First-principles data

Q: What does r2SCAN meta-GGA give for the cesium scandium thorium telluride CsSc2ThTe2 (space group Amm2, No. 38)?
A: The volume is 31.5 Å³ per atom.

Q: What does r2SCAN+U give for the iron tungsten oxide FeWO4 (space group P-1, No. 2)?
A: The largest atomic moment is 3.42 μB, the magnetisation is 0.00 T and the lead of parallel spins over the best other order is -6 meV per magnetic atom.
Experimentally, FeWO4 (P2/c) has an ordered moment of 4.75 μB (for Fe, at 30 K, by neutron diffraction, on a powder).

Task: estimate the r2SCAN+rVV10 result for a neutral vacancy on the Sb sublattice (VSb) in GeSbTe3 (space group R3m, No. 160).
Answer: change of the net moment by a vacancy 0.00 μB

Q: What does r2SCAN+U+rVV10 give for the copper gallium oxide CuGa3O5 (space group P21/m, No. 11)?
A: The magnetic moment is 0.00 μB per atom.

Q: What does r2SCAN+rVV10 give for the lithium strontium bismuth telluride LiSr2BiTe (space group P63/mmc, No. 194)?
A: The formation energy is -1.41 eV per atom.

Q: What does the study of adsorption in HSE06 (starting from r2SCAN's structures) give for the (0 0 1) surface plane of scandium hafnium nitride Sc4HfN5 (space group I4/mmm, No. 139)?
A: The adsorption energy of O by HSE06 is 0.02 eV.

Q: What does r2SCAN+rVV10 give for Cs3Al2H3F6 (space group P63/mmc, No. 194)?
A: The volume is 18.0 Å³ per atom.

Task: estimate the r2SCAN meta-GGA result for CsIr4Al3Ge (space group P4/nmm).
Answer: formation energy -0.79 eV per atom